crystal	symmetry	case	functional	remark	WF [eV]	measured
ZrTiTe2Se2	-	2D sheet	DFT (LDA)	-	5.20	-
SrAuSi3(100) surface	I4mm, no. 107	4.4-Å-thick slab	BLYP	-	3.69	-
rhombohedral graphite (C)	-	2D sheet, 4 monolayers	rev-vdW-DF2	doubtful	4.46	C (graphene): work function 4.5 eV (monolayer, undoped)
NaCl-type ScC(001) surface	-	18.5-Å-thick slab	DFT-PBEsol	-	4.26	-
B1 GeC(001) surface	-	19.5-Å-thick slab	r2SCAN+D3(BJ)	-	4.62	-
CoNiB	Ima2	(010) surface, 4.9 Å film	DFT (r2SCAN)	doubtful	4.16	-
Fe	-	thin film exposing the (111) face, thickness ≈ 8 Å, Mn substituted for the outermost Fe	DFT-PBEsol	doubtful	5.31	-
fluorite-type CoSi2(111) surface	-	12.4-Å-thick slab	DFT-PBE	-	5.00	CoSi2 (Fm-3m): work function 4.77 eV (photoemission in ultrahigh vacuum)
NaCrSe2(11-20) surface	R-3m, no. 166	3.8-Å-thick slab	DFT (LDA)	-	4.31	-
1T-CrTe2	P-3m1, no. 164	2D sheet, 3 monolayers	rev-vdW-DF2	-	5.28	-
Fe3Ni2	R-3m	(0001) surface, 4.0 Å film	vdW-DF2	-	4.62	-
WMoSi4	-	(100) film, about 8 Å thick ({001} on the underlying tetragonal axes)	DFT (r2SCAN)	-	4.60	-
Sc2Al(10-10) surface	P6_3/mmc, no. 194	12.7-Å-thick slab	DFT-PBE	-	3.70	-
rock salt TiC(001) surface	-	6.4-Å-thick slab	DFT-PBEsol	doubtful	4.50	work function 3.8 eV ((001) face, experiment quoted from Oshima et al.)
VMoO5	P4/n, no. 85	2D sheet, 2 monolayers	vdW-DF-cx	-	5.61	-
TiTaNbC3(11-20) surface	P3m1, no. 156	9.3-Å-thick slab	DFT (r2SCAN)	-	3.83	-
Pt3Pd2(100) surface	C2/m, no. 12	4.0-Å-thick slab	DFT-PBEsol	-	5.25	-
AuCuSn2(001) surface	Pnnm, no. 58	4.4-Å-thick slab	optB88-vdW	-	4.53	-
MoGe2(100) surface	Pnma, no. 62	9.5-Å-thick slab	DFT (r2SCAN)	-	4.87	-
tetrataenite (NiFe)	-	(101) surface plane, 10.3-Å-thick slab	DFT (LDA)	-	5.03	-
Co2NiSi6(100) surface	Immm, no. 71	7.5-Å-thick slab	DFT (LDA)	-	5.21	-
PdNiGe2(100) surface	Pmn2_1, no. 31	5.3-Å-thick slab	DFT-PBEsol	-	4.43	-
TiVGe2Si2(100) surface	C2, no. 5	6.2-Å-thick slab	DFT (LDA)	-	4.51	-
Mn3Ir(10-10) surface	P6_3/mmc, no. 194	13.4-Å-thick slab	DFT-PBE	doubtful	4.83	-